With r²SCAN, we obtain for GaTa₃ (space group P4/mmm) (remark: without LO-TO splitting) an ω_max(Γ) of 205 1/cm.
With PET-OMat-S (machine-learned potential), we obtain for Ni₁₀SbSn (space group C2/m) a formation energy per atom of -0.1 eV per atom.
Calculations on ordered Ga₀.₂₅Al₀.₇₅N (space group Cm) with PET-OMAD-S (machine-learned potential) (remark: without LO-TO splitting) yield an ω_max(Γ) of 705 1/cm.
Calculations on AsSn (space group C2/m) with MS1 (remark: doubtful: it includes the strain energy of another functional's geometry) yield a formation energy per atom of 0.0 eV per atom.
Calculations on C₂TaV₂ (space group R3̄m) with PBEsol yield a minimum optical phonon frequency ω_min at the Γ point (imaginary modes negative) of 170.4 1/cm.
With r²SCAN, we obtain for Si₃Y₄Zn (space group P4/mmm) a ρ of 4.804 g/cm3, an average distance from each atom to its closest neighbor of 3.060 Å, a lattice parameter a of 4.739 Å, a c of 7.776 Å and a ⟨dNN⟩ (Si site, 8-fold coordination) of 3.062 Å.
Calculations on MgZrCuZn (space group F-43m) with SCAN yield a density of states within about 0.2 eV of the Fermi energy of 0.385 states/eV per atom and a Fermi-surface average of vF of 6.409 10⁵ m/s.
With PBEsol+SOC, we obtain for Cu₂HgZr (space group Fm3̄m) a formation energy per atom of -0.2 eV per atom.
With r²SCAN, we obtain for In₂N₃Sc (space group P3̄m1) a hole eff. mass (directional harmonic avg.) of 0.429 mₑ.
With HSE06, we obtain for Ag₂Zn₃ (space group R3̄m) a formation energy per atom of 0.0 eV per atom.
Calculations on Sr2AuAs (space group R3m) with PET-MAD-S 1.6 (machine-learned potential) (remark: without LO-TO splitting) yield an ω_max(Γ) of 159 1/cm.
Measurements on Co3Mo (P63/mmc) find a formation enthalpy of -21.2 kJ/mol (298 K, solid-electrolyte emf data). With PET-OMat-S (machine-learned potential), we obtain for D019 Co₃Mo a formation energy per atom of -0.1 eV per atom.